Simulation summary

Crystal & Symmetry & System & Method & VBM depth below vacuum [eV] & observed \\
\hline
scheelite-type SrZnF₄(001) & - & - & r2SCAN & 8.3 & - \\
InGaAsP & R3m & (11-20) surface & r2SCAN & 5.1 & - \\
orthorhombic HgZn₂S₃(010) & Fdd2 & - & r²SCAN+rVV10 & 6.1 & - \\
InAsTe & Pnma & (001) surface & r²SCAN+rVV10 & 5.3 & - \\
Cd3Ga2Te6 & C2 & (20-1) surface & r²SCAN+rVV10 & 5.1 & - \\
monoclinic Cu₂CdSiSe₂S₂(100) & C2 & - & r2SCAN & 5.0 & - \\
trigonal potassium tellurite(0001) & P3̄ & - & r2SCAN & 4.2 & - \\
ullmannite-type IrSbSe(100) & - & - & r²SCAN+rVV10 & 5.1 & - \\
monoclinic Pb₂VO₂(SeO₃)₂Cl(102̄) & P2₁ & - & r2SCAN & 6.9 & - \\
tetragonal LiCd₂InS₄(102) & I4̄2m & - & r2SCAN & 6.1 & - \\
pyrite-type PtP2 & Pa-3 & (100) surface & r2SCAN & 5.6 & - \\
cubic magnesium polonide(110) & F4̄3m & - & r²SCAN+rVV10 & 5.7 & - \\
tetragonal Mg₃CdTe₄(114) & P4̄m2 & - & r²SCAN+rVV10 & 5.9 & - \\
CaCo2O4 & Pnma & (100) surface, no spin & r2SCAN & 1.8 & - \\
Ba2GeSe4 & P21/m & (10-1) surface & r²SCAN+rVV10 & 4.3 & - \\
CaMgF4 & C2/c & (021) surface & r2SCAN & 8.4 & - \\
orthorhombic Sr₂Sc₂O₅(010) & Pbam & - & r2SCAN & 4.8 & - \\
LaTaO4 & Cmc21 & (010) surface & r2SCAN & 6.5 & - \\
cubic nickel orthotitanate(100) & Fd3̄m & - & r2SCAN & 6.5 & - \\
SiSe2 & P21/c & (100) surface & r²SCAN+rVV10 & 6.1 & - \\
tetragonal BaMn₂P₂(001) & I4/mmm & - & r2SCAN & 1.2 & - \\
AgZnGaS3 & I-42d & (110) surface & r2SCAN & 6.2 & - \\
orthorhombic CaNi₂O₃(O₂) & Pmmn & (101) facet & r2SCAN & 4.7 & - \\
titanium dioxide(H) & - & (110) facet & r2SCAN & 8.2 & TiO2 (P42/mnm): ionisation energy = 8.2 eV ((110) face) \\
B-niobium pentoxide(111) & - & - & r2SCAN & 7.7 & Nb2O5 (phase not stated): ionisation energy = 7.79 eV \\
triclinic NaAlSi₃O₈(100) & P1̄ & - & r2SCAN & 6.7 & - \\
orthorhombic Ra₃Ti₂O₇(010) & Fmm2 & - & r2SCAN & 3.1 & - \\
Hf2WO6 & C2/m & (13-2) surface & r²SCAN+U+rVV10 & 5.2 & - \\
monoclinic Na₃Fe₅O₉(010) & C2/c & - & r²SCAN+rVV10 & 4.9 & - \\
monoclinic La₂NbO₅(110) & C2/m & - & r2SCAN & 1.6 & - \\
orthorhombic TlCu₂O₂(110) & Imma & - & r2SCAN & 4.5 & - \\
YIn7Si8O28 & C2 & (100) surface & r2SCAN & 8.0 & - \\